Calculated properties

At the LC-ωPBE level, Hg_Zn^{0} (site 4 of 7) in ordered Hg0.125Zn0.875S [P3m1] (48-atom simulation cell) shows a calculated maximum bandgap in the neighbourhood of the Fermi energy of 7.290 eV and a calculated energy of the lowest unoccupied state relative to the highest occupied state of 7.290 eV.
At the hybrid DFT (HSE06) level, a neutral As vacancy (site 4 of 5) in In2Al5P2As5 [Cm] (42-atom cell) (remark: doubtful: the run may have ended in a false, metastable or unconverged electronic or spin state) shows a calculated maximum bandgap in the neighbourhood of the Fermi energy of 0.818 eV, a calculated energy of the lowest unoccupied state relative to the highest occupied state of 0.000 eV, a total spin magnetic moment of the cell of 0.500 μ_B and a highest spin moment of any atom of 0.058 μ_B.
At the hybrid DFT (HSE06) level, Mn_Li (11-fold site) in Li4CaSb2 [R-3m] (1 of 28 replaced) (remark: doubtful: the moment doesn't fit the electron count, so bands are partly filled on this k-mesh) shows a calculated maximum bandgap in the neighbourhood of the Fermi energy of 0.977 eV, a calculated energy of the lowest unoccupied state relative to the highest occupied state of 0.000 eV, a total spin magnetic moment of the cell of 4.75 μ_B and a highest spin moment of any atom of 4.402 μ_B.
According to B3PW91, As_Se (site 3 of 3) in Hf3Sn2S7Se3 [P3m1] (1 of 9 replaced) has a calculated maximum bandgap in the neighbourhood of the Fermi energy of 0.352 eV and a calculated energy of the lowest unoccupied state relative to the highest occupied state of 0.000 eV.
At the DFT (r2SCAN) level, Co_Ru in NaBa3RuO6 [R-3c] (1 of 4 replaced) (remark: not the ground state; doubtful) shows a calculated maximum bandgap in the neighbourhood of the Fermi energy of 1.014 eV.
At the hybrid DFT (HSE06) level, In7P2Sb5 [P1] shows a calculated maximum bandgap in the neighbourhood of the Fermi energy of 0.265 eV and a calculated energy of the lowest unoccupied state relative to the highest occupied state of 0.265 eV.
At the N12-SX level, Sn3F8 (tritin octafluoride) [P2_1/c] shows a calculated maximum bandgap in the neighbourhood of the Fermi energy of 4.569 eV and a calculated energy of the lowest unoccupied state relative to the highest occupied state of 4.569 eV.
According to DFT-PBEsol, a neutral F vacancy (2-fold site) in FeBi2F8 [C2/m] (33-atom cell) (remark: doubtful: the moment doesn't fit the electron count, so bands are partly filled on this k-mesh) has a calculated maximum bandgap in the neighbourhood of the Fermi energy of 1.012 eV and a calculated energy of the lowest unoccupied state relative to the highest occupied state of 0.000 eV.
According to r2SCAN-L, Cd_Zn in ordered Mg0.75Zn0.25O [Imm2] (1 of 4 replaced) has a calculated maximum bandgap in the neighbourhood of the Fermi energy of 2.244 eV and a calculated energy of the lowest unoccupied state relative to the highest occupied state of 2.244 eV.
At the hybrid DFT (HSE06) level, Al_i^{0} in La2ScAlO6 [R3] (30-atom simulation cell) shows a calculated maximum bandgap in the neighbourhood of the Fermi energy of 2.184 eV and a calculated energy of the lowest unoccupied state relative to the highest occupied state of 0.000 eV.
According to DFT (r2SCAN), Zn_Cd^{0} in ordered Cd0.25Zn0.75O [R-3m] (32-atom simulation cell) has a calculated maximum bandgap in the neighbourhood of the Fermi energy of 0.957 eV and a calculated energy of the lowest unoccupied state relative to the highest occupied state of 0.957 eV. In experiments on Cd0.25Zn0.75O (alloy, P63mc), the band gap is 2.46 eV (film, near-band-edge luminescence).
According to HSE06+D3(BJ), a neutral Te vacancy in Hg2TeBr3 [P21/c] (24-atom cell) has a calculated maximum bandgap in the neighbourhood of the Fermi energy of 2.511 eV and a calculated energy of the lowest unoccupied state relative to the highest occupied state of 2.511 eV. In experiments on undoped Hg2TeBr3 (P21/c), the band gap is 2.03 eV (optical absorption edge).